DFT results

monoclinic Cd2 Hg1 Te3 (Cc, No. 9) by evGW0 from r2SCAN -> least direct gap by evGW0 1.10 eV
orthorhombic Cd2 Se3 Zn1 (Imm2, No. 44) by evGW0 from r2SCAN -> least direct gap by evGW0 2.04 eV [measured: Cd2 Se3 Zn1 (alloy, P63mc): band gap 1.99 eV (295 K, photoluminescence)]
double perovskite Ba2ScTaO6 (Fm-3m) by evGW0 from r2SCAN -> least direct gap by evGW0 5.50 eV [measured: band gap 4.66 eV (powder, diffuse reflectance)]
NaCl-type BaS by evGW0 from r2SCAN -> least direct gap by evGW0 4.23 eV [measured: smallest direct gap 3.94 eV (NaCl structure, 2 K, at X)]
alpha-GeSe by evGW0 from r2SCAN -> least direct gap by evGW0 1.60 eV [measured: smallest direct gap 1.21 eV (orthorhombic layered, 300 K, photoreflectance)]
monoclinic As2 Ba1 O8 Pt1 (C2/m, No. 12) by evGW0 from r2SCAN -> least direct gap by evGW0 4.46 eV
monoclinic ordered Al$_{2}$CSe$_{0.5}$S$_{0.5}$ (Pc, No. 7) by evGW0 from r2SCAN -> least direct gap by evGW0 3.96 eV
rhombohedral Cl6 Hf1 Na2 (R$\bar{3}$, No. 148) by evGW0 from r2SCAN -> least direct gap by evGW0 7.78 eV
orthorhombic Li3 S4 Sb1 (Pmn2$_{1}$, No. 31) by evGW0 from r2SCAN -> least direct gap by evGW0 4.54 eV
δ′-SrSiO$_{3}$ by evGW0 from r2SCAN -> least direct gap by evGW0 8.20 eV
tetragonal Ag2 Ge1 Hg1 Se4 (I$\bar{4}$, No. 82) by evGW0 from r2SCAN -> least direct gap by evGW0 0.73 eV
chalcopyrite AgAlS$_{2}$ by evGW0 from r2SCAN -> least direct gap by evGW0 3.67 eV [measured: band gap 3.13 eV (single crystal, room-temperature gap)]